Compound & Space group & Method & Volume [Å³ per atom] & lab value \\
\hline
ordered Sc$_{0.5}$In$_{0.25}$Al$_{0.25}$N & Pmm2, No. 25 & r²SCAN & 11 & - \\
ordered Sn$_{0.25}$Ge$_{0.25}$Si$_{0.5}$O$_{2}$ & C2, No. 5 & PBEsol & 15 & - \\
SrGa$_{2}$In$_{2}$ & Imm2, No. 44 & PET-OMat-S (machine-learned potential) & 26 & - \\
CsCd4P3 & R-3m & r²SCAN+D3(BJ)-ATM & 26 & - \\
cubic strontium nickel tungstate & Fm-3m, No. 225 & r²SCAN & 12 & Sr2NiWO6 (I4/m): volume = 12.22 Å³/atom (diffraction) \\
Nowotny–Juza LiMgAs & - & r²SCAN & 19 & - \\
Ta$_{4}$WTiC$_{6}$ & C2/m, No. 12 & SevenNet-0 (machine-learned potential) & 11 & - \\
ordered Al$_{0.75}$In$_{0.25}$N & P-43m, No. 215 & PET-OMat-S (machine-learned potential) & 12 & - \\